Computed values

Au2 In3 Pt1 Sc1 Y2 (Amm2, no. 38) by r²SCAN -> enthalpy of formation -0.92 eV/atom
Ta3CrB8 (tantalum chromium boride) (P6/mmm, no. 191) by r²SCAN -> enthalpy of formation -0.62 eV/atom
RuO2 (ruthenium oxide) (Pa-3, no. 205) by r²SCAN -> enthalpy of formation -1.12 eV/atom [lab value: RuO2 (P42/mnm): formation enthalpy = -313.5 kJ/mol (298.15 K, solid-electrolyte emf with measured heat capacities)]
Sc3ZrCo4 (P4/mmm) by r²SCAN -> enthalpy of formation -0.33 eV/atom
Y2Cu2Ga (C2/c) by r²SCAN -> enthalpy of formation -0.42 eV/atom
RbZnInO3 (P21/m) by r²SCAN -> enthalpy of formation -1.61 eV/atom
CrSnSeF2 (P4/mmm) by r²SCAN -> enthalpy of formation -1.65 eV/atom
TiZn3 intermetallic (Pmmn, no. 59) by r²SCAN -> enthalpy of formation -0.16 eV/atom
Mg2AlSi2 (magnesium aluminum silicide) (P4/mbm, no. 127) by r²SCAN -> enthalpy of formation 0.00 eV/atom
Tl2CuBr4 (P4/mmm) by r2SCAN+rVV10 -> enthalpy of formation -0.69 eV/atom
LaFeGe (lanthanum iron germanide) (P4/nmm, no. 129) by r²SCAN -> enthalpy of formation -0.48 eV/atom
CuCoMnTe3 (P21/m) by r2SCAN+rVV10 -> enthalpy of formation -0.21 eV/atom
C7H6O4S (P21/c) by r2SCAN+rVV10 -> enthalpy of formation -0.45 eV/atom
AuP3 (gold phosphide) (Pmmn, no. 59) by r²SCAN -> enthalpy of formation -0.01 eV/atom
Sc2ZrIn3 intermetallic (P4/mmm, no. 123) by r²SCAN -> enthalpy of formation -0.52 eV/atom
Sr2Pd3Sb2 (strontium palladium antimonide) (C2/m, no. 12) by r²SCAN -> enthalpy of formation -0.80 eV/atom